Computed values

orthorhombic BeLi$_{2}$GeSe$_{4}$ in Ama2 by MACE-MPA-0 (machine-learned potential) (remark: doubtful: it relaxed to a cell whose proportions differ from the given one's by over 8%) → lowest optical phonon at the zone centre (negative if imaginary) 43.33 cm⁻¹
tetragonal Cs$_{2}$KSnOF$_{5}$ in I4mm, -1.6% uniaxial strain along [110] by r2SCAN → energy relative to the unstrained cell 1.342 meV/atom, uniaxial stress, positive in tension -1.167 GPa
C16H30Si2 in P-1 by rVV10 (remark: doubtful: two programs disagree under rVV10) → volume 9.0 Å³/atom; vs experiment: volume = 9.78 Å³/atom (178 K, diffraction)
rhombohedral CaSnO$_{3}$ in R$\bar{3}$, -4.5% biaxial strain in the (0001) plane by HSE06 → lattice constant a 5.253 Å, lattice constant c 15.98 Å, density 5.393 g/cm³, mean distance to the nearest neighbour 2.061 Å, shortest distance from Ca to its first shell of neighbours 2.237 Å, longest distance from Ca to its first shell of neighbours 2.446 Å; vs experiment: unstrained CaSnO3 (R-3): a = 5.487, c = 15.287 Å (diffraction); unstrained CaSnO3 (perovskite type, Pnma): density = 5.572 g/cm³ (X-ray cell volume)
Hg5Se4Te in P3m1, -1% uniaxial strain along [0001] by PBEsol → volume 30.0 Å³/atom
monoclinic Zn$_{3}$Bi$_{2}$S$_{2}$Cl$_{8}$ in C2/m by rev-vdW-DF2+U → mean electron mass 0.75 m_e
triclinic ScGaNb$_{2}$O$_{8}$ in P$\bar{1}$, +4.5% biaxial strain in the (010) plane, other dimensions held by HSE06 → theoretical band gap 4.32 eV
tetragonal Nb$_{2}$Se in P4/nmm, -2% biaxial strain in the (001) plane by HSE06+D3(BJ) → density of states within about 0.2 eV of the Fermi level 0.428 states/eV per atom, energy relative to the unstrained cell 18.10 meV/atom, mean in-plane stress, positive in tension -8.798 GPa
monoclinic Ag$_{2}$Au$_{3}$In in C2 by r2SCAN → volume 18.1 Å³/atom
orthorhombic SnGeO$_{4}$ in Cmmm by LDA → hole mass (harmonic mean over directions) 1.330 m_e
Na2MgGeS4 in I-42m by TASK → hole mass (harmonic mean over directions) 1.044 m_e
trigonal IrNi$_{3}$Ag$_{6}$Al$_{2}$ in P3m1 by AM05 → density of states within about 0.4 eV of the Fermi level 0.630 states/eV per atom